Task: estimate the r2SCAN meta-GGA result for Fe₂CaSrO₅ (P2₁2₁2₁).
Answer: largest atomic moment 3.74 μB, magnetisation 0.00 T and lead of parallel spins over the best other order -301 meV per magnetic atom

Q: What does r2SCAN meta-GGA give for TaSi2N4 (P63/mmc)?
A: The net moment is 0.00 μB/atom.

Q: What does r2SCAN meta-GGA give for Zr₈In₃N₉ (0001) (R3̄m)?
A: The surface energy is 0.30 J/m2.

Q: What does r2SCAN meta-GGA give for Co₂SiP (210) (P2₁/c)?
A: The adsorption energy of H2O by r2SCAN is -0.82 eV, the adsorption energy of NH3 by r2SCAN is -1.42 eV and the adsorption energy of H2O less that of NH3 by r2SCAN is 0.60 eV.

Q: What does PBEsol against the same mixture relaxed again give for AuCu₅CsP₂ (P4/mmm) (compare: mixture)?
A: The energy in PBEsol above the mixture of its competing phases is 25 meV per atom.

Task: estimate the r2SCAN+U result for PX-phase TiPbO₃.
Answer: calculated band gap 2.77 eV

Task: estimate the r2SCAN meta-GGA result for La7Sc8ThO24 (P1).
Answer: shear modulus 73 GPa and Young's modulus 189 GPa

Q: What does r2SCAN meta-GGA give for Ti₂₅N₂₆ (R3̄m)?
A: The density is 5.36 g/cm³, the cohesive energy is 6.62 eV/atom and the states at Fermi level is 0.41 per eV per atom.

Q: What does r2SCAN meta-GGA give for L21 GaTiRu₂?
A: The bulk modulus is 232 GPa.

Q: What does r2SCAN meta-GGA give for TiHgS₂ (0001) (R3̄m)?
A: The surface energy is 0.09 J/m2.

Task: estimate the r2SCAN meta-GGA result for CsGaTeS (C2/c).
Answer: density 4.30 g/cm³, energy above competing phases -11 meV/atom and cohesive energy 3.28 eV/atom

Task: estimate the r2SCAN+rVV10 result for AgNaF₂ (R3̄m).
Answer: calculated least direct gap 2.20 eV

Task: estimate the r2SCAN+rVV10 result for WNbTe₄ (Cm).
Answer: volume 26.1 Å³/atom

Task: estimate the r2SCAN meta-GGA result for a neutral O vacancy in PbCdTeO6 (P312) (O-rich).
Answer: defect formation energy 2.30 eV

Task: estimate the r2SCAN+rVV10 result for cubic double perovskite BiYBa₂O₆.
Answer: volume 15.8 Å³/atom
Experimentally, it has a volume of 15.73 Å³/atom (diffraction).

Q: What does r2SCAN meta-GGA give for AlCo₄Si₃ (Im3̄m)?
A: The volume is 10.6 Å³/atom.